DFT results

[isotropic Eliashberg theory in r2SCAN] MgIn (P4/mmm, #123): superconducting transition temperature from isotropic Eliashberg theory = 0.7 K
[r2SCAN with spin-orbit coupling] BaCd2As2 (P-3m1, #164): electronic band gap Eg at the r²SCAN+SOC level = 0.49 eV; vs expt.: BaCd2As2 (CaAl2Si2-type trigonal, P-3m1): band gap = 0.4 eV (ceramic, four-probe electrical resistivity versus temperature)
[r²SCAN] KCuMnS2 (I-4m2, #119): largest local moment = 3.95 μB, μ0M = 0.00 T, energy of the lowest non-ferromagnetic order relative to the ferromagnetic state = -163 meV per magnetic atom
[r²SCAN] Cd2Ge3O8 (C2/m, #12): DOS effective mass of electrons mde = 0.27 mₑ, effective electron mass mn* in the direction of lowest mass = 0.26 mₑ, heaviest principal electron mass = 0.28 mₑ, vertical energy gap from the conduction band edge to the next band up = 3.98 eV, valence-band DOS effective mass = 3.73 mₑ, lowest hole effective mass in any crystal direction = 1.16 mₑ
[HSE06] CuZn2AlS4 (I-42m, #121): computed direct gap Eg^dir = 3.02 eV, D_calc = 3.76 g/cm³, energy relative to competing phases = 1 meV per atom
[HSE06] chalcopyrite CuBS2: computed energy band gap = 2.76 eV; vs expt.: optical gap = 3.61 eV (at an unstated temperature, by diffuse reflectance, on a powder)
[r2SCAN+rVV10, for the best-conducting or the mean polarisation] BaHg2Tl7 (P4/mmm, #123): first plasmon energy Ep (best-conducting or mean polarisation) = 9.69 eV
[r²SCAN] Y5In3 (P63/mcm, #193): mean atomic volume = 29.4 Å³/atom